First-principles data

Calculations on a nanosheet of LiSbO2 (space group P4mm) (3 layers) with PBE0@PBE yield an IP of 5.9 eV.
With PBE+D3(BJ), we obtain for InS (space group C2/m) a V/N of 23 Å³ per atom. When InS (Pnnm) is measured, the volume is 23.29 Å³/atom (diffraction).
Calculations on the (111) surface of bcc Fe (space group Im-3m) (8.9 Å film) with DFT-PBEsol yield a net spin moment of 2.4 μ_B/atom.
Calculations on the Re3N (11-20) surface (space group P-6m2) (4.2 Å film) with DFT (LDA) (remark: doubtful: it includes the strain energy of another functional's geometry) yield a surface energy σ of 4.1 J/m2.
Calculations on TaVN2 (space group Pmm2) with MACE-MPA-0 (machine-learned potential) yield a V/N of 10 Å³ per atom.
Calculations on a Sn dopant on a Bi site (Sn(Bi)) (next to 6 Se) in laitakarite (Bi4Se3) (space group R-3m) (1 in 16) with PBE+D3(BJ) yield a substitution energy E_sub of -0.2 eV.
With DFT-PBEsol, we obtain for the ZnHgBeTe3 (0 1 0) surface (space group Cm) (8.5 Å film) an IP of 5.1 eV.
With optB88-vdW, we obtain for a nanosheet of TaS2 (space group R-3m) (3 layers) a work function of 5.3 eV. In experiments on TaS2 (P63/mmc), the work function is 5.6 eV.
Calculations on Sn3TiS4Te3Se (space group Cm) with DFT-PBEsol yield a D(E) averaged from about 0.4 eV below to about 0.4 eV above EF of 0.365 states/eV per atom and a formation energy referenced to the C2/m phases of TiSn3S4Te4 and TiSn3S4Se4 of 6.905 meV per atom.
Calculations on the (110) surface of Si (space group Ia-3) (14.1 Å film, hydrogen-capped) with r2SCAN+rVV10 (remark: doubtful: it includes the strain energy of another functional's geometry) yield a surface energy referenced to the bulk and molecular H2 of 0.181 J/m2.
With DFT-PBEsol, we obtain for the InSc3YN5 (0 1 0) surface (space group Imm2) (6.9 Å film) a surface energy σ of 1.1 J/m2.
With DFT-PBEsol, we obtain for Ca2HfZrS6 (space group R3) a theoretical max. energy gap near EF of 1.520 eV and a theoretical gap between the highest occupied and lowest unoccupied levels of 1.520 eV.
Calculations on the (0001) surface of α-quartz SiO2 (space group P3221) (5.5 Å film) with DFT-r2SCAN yield an IP of 8.6 eV. In the lab, SiO2 (amorphous) shows an ionisation energy of 9.4 eV.
Calculations on the neutral P self-interstitial (P(i)) in SnP3 (space group R-3m) (32-atom cell) with DFT-r2SCAN yield a D(E) averaged from about 0.4 eV below to about 0.4 eV above EF of 0.235 states/eV per atom.
Calculations on Cd substituting for Al in Hf4Al3 (space group Cmmm) (1 in 12) with DFT-PBEsol yield a D(E) averaged from about 0.4 eV below to about 0.4 eV above EF of 0.510 states/eV per atom.
Calculations on AlFeBi2O6 (space group R3) with mBJ yield a maximum local spin moment of 4.121 Bohr magnetons.